MoCo3Si4 (R3) by WC => density of states within about 0.2 eV of the Fermi level 0.749 states/eV per atom
W3VSe8 (P-6m2), +1.6% biaxial strain in the (10-10) plane, other dimensions held by rev-vdW-DF2 => calculated band gap 0.00 eV
HfBi (P63/mmc) by LAK => density of states within about 0.2 eV of the Fermi level 0.566 states/eV per atom
Ba2BiTaO6 (Pmm2), -3% uniaxial deformation along [010] by WC => calculated band gap 1.93 eV [measured: Ba2BiTaO6 (R-3): band gap 3.2 eV (film, 40 nm, optical absorption)]
Sb2STe2 (Cm), at 3 GPa by r2SCAN+D3(BJ) => volume 27.3 Å³/atom
Ni5Co2SiGe3 (P3m1), +1.8% shear strain between [1-100] and [11-20] by MACE-MPA-0 (machine-learned potential) => energy relative to the unstrained cell 0.569 meV/atom, shear stress 0.824 GPa
ZnSe (P63mc), -2.4% uniaxial strain along [11-20] by GW (G0W0 from PBE) => calculated smallest direct gap 2.396 eV [measured: unstrained ZnSe (F-43m): band gap 2.7 eV (bulk)]
corundum-type divanadium trioxide (R-3c), +2% uniaxial deformation along [11-20] by PBEsol => density of states within about 0.2 eV of the Fermi level 0.329 states/eV per atom, spin polarisation near the Fermi level 38.32 %, largest spin moment on one atom 1.017 μB [measured: unstrained V2O3 (R-3c): ordered moment 1.2 μB (for V)]
Ta2WFe (P4/mmm), ferromagnetic (001) planes stacked antiferromagnetically by r2SCAN-L (remark: doubtful: it includes the strain energy of another functional's geometry) => energy relative to the ferromagnetic start 19.56 meV per Fe atom
Tl2RhF6 (Fm-3m), -2% uniaxial strain along [110] by r2SCAN => largest spin moment on one atom 0.615 μB, energy relative to the unstrained cell -8.175 meV/atom, uniaxial stress, positive in tension -0.117 GPa
FePt2Ni (P4/mmm), -1% uniaxial deformation along [100] by PBEsol (remark: doubtful) => mean Fermi velocity 3.071 10⁵ m/s
C26H12F2N2O4 (P21/c) by HISS => calculated band gap 2.74 eV
Ga4AlAsP4 (Imm2), sheared by +6.75% between the [100] and [010] axes by PBEsol => electron effective mass 0.33 m_e
Lu2Ni8ZnAu (P-4m2) by r2SCAN => density of states within about 0.4 eV of the Fermi level 0.845 states/eV per atom
TiRu3CN3 (P3m1) by MACE-MPA-0 (machine-learned potential) (remark: without LO-TO splitting) => highest zone-center phonon 491 cm-1
iron monosilicide (Pm-3m) by PBEsol => formation energy -0.64 eV/atom [measured: FeSi (P213): formation enthalpy -76.9 kJ/mol (298 K)]